Calculations on a (110)-oriented film of RuFe intermetallic (about 8 Å thick, with Os for the outermost Ru) with LDA yield an electronic density of states near the Fermi level (within about 0.2 eV) of 1.298 states/eV per atom, a DOS spin polarization near EF of -17.93 % and a largest atomic spin magnetic moment of 2.597 μB.

Calculations on eta-AuSn4 (Ccce) with PBEsol yield an electronic density of states near the Fermi level (within about 0.2 eV) of 0.451 states/eV per atom.

Calculations on a freestanding sheet of Cr2 Se1 Te1 (P4mm) (2 layers) with rev-vdW-DF2 (remark: doubtful) yield an electronic density of states near the Fermi level (within about 0.2 eV) of 0.766 states/eV per atom and a DOS spin polarization near EF of 47.04 %.

With PBEsol, we obtain for chromium antimonide (CrSb2) (Pnnm) (remark: not the ground state; doubtful: it relaxed to a cell whose proportions differ from the given one's by over 8%) an electronic density of states near the Fermi level (within about 0.2 eV) of 0.550 states/eV per atom, a DOS spin polarization near EF of -92.52 % and a largest atomic spin magnetic moment of 2.053 μB. As measured, it has an ordered moment of 1.9 μB (orthorhombic marcasite, for Cr, neutron diffraction).

Calculations on the (100) surface plane of rammelsbergite (NiAs2) (Pnnm) (9.5 Å film) with PBE yield an electronic density of states near the Fermi level (within about 0.2 eV) of 0.329 states/eV per atom.

Calculations on the (10-10) surface of Nb2CN (P-3m1) (10.4 Å film) with LDA (VWN) yield an electronic density of states near the Fermi level (within about 0.2 eV) of 0.388 states/eV per atom.

Calculations on a freestanding sheet of copper tin oxide (CuSnO2) (P4mm) (3 layers) with PBE+D3(BJ) (remark: doubtful) yield an electronic density of states near the Fermi level (within about 0.2 eV) of 0.381 states/eV per atom.

Calculations on the (0001) surface of BaPb3 (R-3m) (22.9 Å film) with PBEsol yield an electronic density of states near the Fermi level (within about 0.2 eV) of 0.508 states/eV per atom.

Calculations on Ag2Al3 intermetallic (C2/m) with r2SCAN yield an electronic density of states near the Fermi level (within about 0.2 eV) of 0.272 states/eV per atom.

Calculations on the (010) surface plane of titanium vanadium silicide (TiVSi4) (Amm2) (3.4 Å film) with LDA yield an electronic density of states near the Fermi level (within about 0.2 eV) of 1.163 states/eV per atom.

Calculations on Ni3Sn4 intermetallic (C2/m) with PBE yield an electronic density of states near the Fermi level (within about 0.2 eV) of 0.438 states/eV per atom.

With r2SCAN, we obtain for the (101) surface of LaRu2P2 (I4/mmm) (7.5 Å film) an electronic density of states near the Fermi level (within about 0.2 eV) of 0.724 states/eV per atom.

Calculations on the (11-20) surface plane of manganese cobalt germanide (MnCoGe) (P63/mmc) (4.0 Å film) with LDA yield an electronic density of states near the Fermi level (within about 0.2 eV) of 0.877 states/eV per atom, a DOS spin polarization near EF of -16.17 % and a largest atomic spin magnetic moment of 3.197 μB.

Calculations on NiPt intermetallic (R-3m) with PBE yield an electronic density of states near the Fermi level (within about 0.2 eV) of 1.460 states/eV per atom, an average vF of 3.280 10⁵ m/s, a DOS spin polarization near EF of -67.42 % and a largest atomic spin magnetic moment of 0.806 μB. In the lab, Ni0.5Pt0.5 (alloy, Fm-3m) shows an ordered moment of 0.28 μB (for Ni, magnetic diffuse neutron scattering).

With PBE, we obtain for a (110)-oriented film of Au2Al intermetallic (about 9 Å thick, with Hf for the outermost Al) an electronic density of states near the Fermi level (within about 0.2 eV) of 0.435 states/eV per atom.

Calculations on the (010) surface of Ga (Cmce) (11.5 Å film) with PBEsol (remark: doubtful) yield an electronic density of states near the Fermi level (within about 0.2 eV) of 0.537 states/eV per atom.

Calculations on the (001) surface plane of MnFe6 intermetallic (C2/m) (5.6 Å film) with PBE yield an electronic density of states near the Fermi level (within about 0.2 eV) of 1.722 states/eV per atom, a DOS spin polarization near EF of -21.48 % and a largest atomic spin magnetic moment of 2.789 μB.

Calculations on the (11-20) surface plane of AlCu intermetallic (R-3m) (5.6 Å film) with LDA yield an electronic density of states near the Fermi level (within about 0.2 eV) of 0.377 states/eV per atom.

With optB86b-vdW, we obtain for the (001) surface of CoNiSi2 (P21) (8.9 Å film) an electronic density of states near the Fermi level (within about 0.2 eV) of 0.511 states/eV per atom.

With r2SCAN, we obtain for the (010) surface plane of VW3 intermetallic (Cmmm) (8.9 Å film) an electronic density of states near the Fermi level (within about 0.2 eV) of 0.766 states/eV per atom.

With rev-vdW-DF2, we obtain for a freestanding sheet of tantalum tin sulfide (TaSnS4) (P2/m) (2 layers) an electronic density of states near the Fermi level (within about 0.2 eV) of 0.422 states/eV per atom.

With r2SCAN, we obtain for the (001) surface of orthorhombic PtSi (Pnma) (14.8 Å film) an electronic density of states near the Fermi level (within about 0.2 eV) of 0.307 states/eV per atom.

Calculations on a (001)-oriented film of Al (about 10 Å thick, with Ag for the outermost Al) with LDA (remark: doubtful) yield an electronic density of states near the Fermi level (within about 0.2 eV) of 0.436 states/eV per atom.

With PBE, we obtain for the (11-20) surface of CdNiO2 (P3m1) (4.9 Å film) an electronic density of states near the Fermi level (within about 0.2 eV) of 0.405 states/eV per atom, a DOS spin polarization near EF of -98.57 % and a largest atomic spin magnetic moment of 1.608 μB.